Simulation summary

r²SCAN gives Pd14PtZn (space group P4/mmm) a plasma energy of 4.97 eV, an rms Fermi velocity ⟨v_F²⟩^(1/2) of 3.41 ×10⁵ m/s, a product of electrical resistivity ρ and carrier mean free path λ of 8.66 ×10⁻¹⁶ Ω m², a minimum plasma frequency of 4.60 eV, a max. plasma freq. of 5.14 eV and a product of resistivity and electron mean free path along the most favourable axis of 8.23 ×10⁻¹⁶ Ω m².
r²SCAN gives ZrIrIn (space group P-62m) a plasma energy of 1.87 eV, an rms Fermi velocity ⟨v_F²⟩^(1/2) of 2.98 ×10⁵ m/s, a product of electrical resistivity ρ and carrier mean free path λ of 45.6 ×10⁻¹⁶ Ω m², a minimum plasma frequency of 1.80 eV, a max. plasma freq. of 1.99 eV and a product of resistivity and electron mean free path along the most favourable axis of 42.1 ×10⁻¹⁶ Ω m².
r²SCAN+rVV10 predicts that CaHf8S16 (space group P-3m1) has a plasma energy of 2.31 eV, an rms Fermi velocity ⟨v_F²⟩^(1/2) of 3.68 ×10⁵ m/s, a product of electrical resistivity ρ and carrier mean free path λ of 35.1 ×10⁻¹⁶ Ω m², a minimum plasma frequency of 0.15 eV, a max. plasma freq. of 2.83 eV and a product of resistivity and electron mean free path along the most favourable axis of 23.4 ×10⁻¹⁶ Ω m².
r²SCAN gives TaPt8 (space group I4/mmm) a plasma energy of 5.81 eV, an rms Fermi velocity ⟨v_F²⟩^(1/2) of 4.81 ×10⁵ m/s, a product of electrical resistivity ρ and carrier mean free path λ of 8.19 ×10⁻¹⁶ Ω m², a minimum plasma frequency of 5.70 eV, a max. plasma freq. of 6.03 eV and a product of resistivity and electron mean free path along the most favourable axis of 7.77 ×10⁻¹⁶ Ω m².
r²SCAN predicts that Ca2YAu3 (space group Cmmm) has a plasma energy of 5.31 eV, an rms Fermi velocity ⟨v_F²⟩^(1/2) of 6.58 ×10⁵ m/s, a product of electrical resistivity ρ and carrier mean free path λ of 12.5 ×10⁻¹⁶ Ω m², a minimum plasma frequency of 4.48 eV, a max. plasma freq. of 5.74 eV and a product of resistivity and electron mean free path along the most favourable axis of 10.8 ×10⁻¹⁶ Ω m².
r²SCAN+rVV10 predicts that PaHIBr (space group R3m) has a plasma energy of 0.30 eV, an rms Fermi velocity ⟨v_F²⟩^(1/2) of 1.29 ×10⁵ m/s, a product of electrical resistivity ρ and carrier mean free path λ of 759 ×10⁻¹⁶ Ω m², a minimum plasma frequency of 0.02 eV, a max. plasma freq. of 0.37 eV and a product of resistivity and electron mean free path along the most favourable axis of 507 ×10⁻¹⁶ Ω m².
r²SCAN gives hexagonal MgB2 a plasma energy of 7.11 eV, an rms Fermi velocity ⟨v_F²⟩^(1/2) of 9.21 ×10⁵ m/s, a product of electrical resistivity ρ and carrier mean free path λ of 9.29 ×10⁻¹⁶ Ω m², a minimum plasma frequency of 6.74 eV, a max. plasma freq. of 7.29 eV and a product of resistivity and electron mean free path along the most favourable axis of 8.57 ×10⁻¹⁶ Ω m². Experimentally, it has a plasma energy of 6.3 eV (in the basal plane, 295 K, ellipsometry and reflectivity).
r²SCAN predicts that SrAg2In6 (space group P4/mmm) has a plasma energy of 6.11 eV, an rms Fermi velocity ⟨v_F²⟩^(1/2) of 9.14 ×10⁵ m/s, a product of electrical resistivity ρ and carrier mean free path λ of 13.5 ×10⁻¹⁶ Ω m², a minimum plasma frequency of 3.36 eV, a max. plasma freq. of 7.10 eV and a product of resistivity and electron mean free path along the most favourable axis of 10.5 ×10⁻¹⁶ Ω m².
r²SCAN predicts that Sc2Ru5B4 (space group Pbam) has a plasma energy of 2.20 eV, an rms Fermi velocity ⟨v_F²⟩^(1/2) of 2.94 ×10⁵ m/s, a product of electrical resistivity ρ and carrier mean free path λ of 32.3 ×10⁻¹⁶ Ω m², a minimum plasma frequency of 1.38 eV, a max. plasma freq. of 2.80 eV and a product of resistivity and electron mean free path along the most favourable axis of 22.3 ×10⁻¹⁶ Ω m².
r²SCAN gives Sc6Ag5Ga (space group Cmmm) a plasma energy of 3.64 eV, an rms Fermi velocity ⟨v_F²⟩^(1/2) of 3.95 ×10⁵ m/s, a product of electrical resistivity ρ and carrier mean free path λ of 15.7 ×10⁻¹⁶ Ω m², a minimum plasma frequency of 3.54 eV, a max. plasma freq. of 3.78 eV and a product of resistivity and electron mean free path along the most favourable axis of 14.2 ×10⁻¹⁶ Ω m².
r²SCAN gives Ta6Rh5Ir (space group Immm) a plasma energy of 6.67 eV, an rms Fermi velocity ⟨v_F²⟩^(1/2) of 6.17 ×10⁵ m/s, a product of electrical resistivity ρ and carrier mean free path λ of 7.23 ×10⁻¹⁶ Ω m², a minimum plasma frequency of 6.02 eV, a max. plasma freq. of 7.03 eV and a product of resistivity and electron mean free path along the most favourable axis of 6.61 ×10⁻¹⁶ Ω m².
r²SCAN gives Pt14AgSb (space group Cmmm) a plasma energy of 6.41 eV, an rms Fermi velocity ⟨v_F²⟩^(1/2) of 5.32 ×10⁵ m/s, a product of electrical resistivity ρ and carrier mean free path λ of 6.97 ×10⁻¹⁶ Ω m², a minimum plasma frequency of 5.97 eV, a max. plasma freq. of 6.73 eV and a product of resistivity and electron mean free path along the most favourable axis of 6.39 ×10⁻¹⁶ Ω m².
r²SCAN predicts that AcRhPO (space group P4/nmm) has a plasma energy of 3.41 eV, an rms Fermi velocity ⟨v_F²⟩^(1/2) of 5.37 ×10⁵ m/s, a product of electrical resistivity ρ and carrier mean free path λ of 23.2 ×10⁻¹⁶ Ω m², a minimum plasma frequency of 0.30 eV, a max. plasma freq. of 4.17 eV and a product of resistivity and electron mean free path along the most favourable axis of 15.5 ×10⁻¹⁶ Ω m².
r²SCAN predicts that ScIr2Al (space group P4/mmm) has a plasma energy of 2.22 eV, an rms Fermi velocity ⟨v_F²⟩^(1/2) of 5.43 ×10⁵ m/s, a product of electrical resistivity ρ and carrier mean free path λ of 62.1 ×10⁻¹⁶ Ω m², a minimum plasma frequency of 1.32 eV, a max. plasma freq. of 3.37 eV and a product of resistivity and electron mean free path along the most favourable axis of 27.9 ×10⁻¹⁶ Ω m².
r²SCAN gives FeRh2Ir (space group Cmmm) a plasma energy of 6.07 eV, an rms Fermi velocity ⟨v_F²⟩^(1/2) of 4.66 ×10⁵ m/s, a product of electrical resistivity ρ and carrier mean free path λ of 7.03 ×10⁻¹⁶ Ω m², a minimum plasma frequency of 5.25 eV, a max. plasma freq. of 7.38 eV and a product of resistivity and electron mean free path along the most favourable axis of 5.19 ×10⁻¹⁶ Ω m².
r²SCAN predicts that Ca2YGa6 (space group P6/mmm) has a plasma energy of 3.57 eV, an rms Fermi velocity ⟨v_F²⟩^(1/2) of 5.95 ×10⁵ m/s, a product of electrical resistivity ρ and carrier mean free path λ of 24.7 ×10⁻¹⁶ Ω m², a minimum plasma frequency of 3.56 eV, a max. plasma freq. of 3.58 eV and a product of resistivity and electron mean free path along the most favourable axis of 21.6 ×10⁻¹⁶ Ω m².
r²SCAN predicts that TiCoNiGe (space group I-4m2) has a plasma energy of 3.12 eV, an rms Fermi velocity ⟨v_F²⟩^(1/2) of 3.41 ×10⁵ m/s, a product of electrical resistivity ρ and carrier mean free path λ of 19.5 ×10⁻¹⁶ Ω m², a minimum plasma frequency of 2.65 eV, a max. plasma freq. of 3.89 eV and a product of resistivity and electron mean free path along the most favourable axis of 10.9 ×10⁻¹⁶ Ω m².
r²SCAN+rVV10 gives PtTe (space group R-3m) a plasma energy of 6.19 eV, an rms Fermi velocity ⟨v_F²⟩^(1/2) of 8.70 ×10⁵ m/s, a product of electrical resistivity ρ and carrier mean free path λ of 11.5 ×10⁻¹⁶ Ω m², a minimum plasma frequency of 5.00 eV, a max. plasma freq. of 6.71 eV and a product of resistivity and electron mean free path along the most favourable axis of 9.95 ×10⁻¹⁶ Ω m².
r²SCAN predicts that Sm2InGe2 (space group P4/mbm) has a plasma energy of 3.48 eV, an rms Fermi velocity ⟨v_F²⟩^(1/2) of 5.23 ×10⁵ m/s, a product of electrical resistivity ρ and carrier mean free path λ of 21.8 ×10⁻¹⁶ Ω m², a minimum plasma frequency of 3.15 eV, a max. plasma freq. of 4.07 eV and a product of resistivity and electron mean free path along the most favourable axis of 15.7 ×10⁻¹⁶ Ω m².
r²SCAN gives NbCo2Pd (space group P4/mmm) a plasma energy of 3.51 eV, an rms Fermi velocity ⟨v_F²⟩^(1/2) of 4.55 ×10⁵ m/s, a product of electrical resistivity ρ and carrier mean free path λ of 20.3 ×10⁻¹⁶ Ω m², a minimum plasma frequency of 3.33 eV, a max. plasma freq. of 3.60 eV and a product of resistivity and electron mean free path along the most favourable axis of 19.8 ×10⁻¹⁶ Ω m².
r²SCAN gives Sc6RhAg5 (space group Cmmm) a plasma energy of 4.34 eV, an rms Fermi velocity ⟨v_F²⟩^(1/2) of 4.51 ×10⁵ m/s, a product of electrical resistivity ρ and carrier mean free path λ of 12.6 ×10⁻¹⁶ Ω m², a minimum plasma frequency of 3.78 eV, a max. plasma freq. of 4.95 eV and a product of resistivity and electron mean free path along the most favourable axis of 10.2 ×10⁻¹⁶ Ω m².
r²SCAN gives Zr2NbIr (space group P4/mmm) a plasma energy of 5.74 eV, an rms Fermi velocity ⟨v_F²⟩^(1/2) of 4.44 ×10⁵ m/s, a product of electrical resistivity ρ and carrier mean free path λ of 7.58 ×10⁻¹⁶ Ω m², a minimum plasma frequency of 5.63 eV, a max. plasma freq. of 5.95 eV and a product of resistivity and electron mean free path along the most favourable axis of 7.28 ×10⁻¹⁶ Ω m².
r²SCAN+rVV10 gives RbBaAg2Te4 (space group I4mm) a plasma energy of 4.42 eV, an rms Fermi velocity ⟨v_F²⟩^(1/2) of 9.94 ×10⁵ m/s, a product of electrical resistivity ρ and carrier mean free path λ of 33.3 ×10⁻¹⁶ Ω m², a minimum plasma frequency of 0.09 eV, a max. plasma freq. of 5.42 eV and a product of resistivity and electron mean free path along the most favourable axis of 22.2 ×10⁻¹⁶ Ω m².
r²SCAN predicts that ScCo2P2 (space group P4/nmm) has a plasma energy of 4.19 eV, an rms Fermi velocity ⟨v_F²⟩^(1/2) of 4.34 ×10⁵ m/s, a product of electrical resistivity ρ and carrier mean free path λ of 12.6 ×10⁻¹⁶ Ω m², a minimum plasma frequency of 3.07 eV, a max. plasma freq. of 4.65 eV and a product of resistivity and electron mean free path along the most favourable axis of 10.3 ×10⁻¹⁶ Ω m².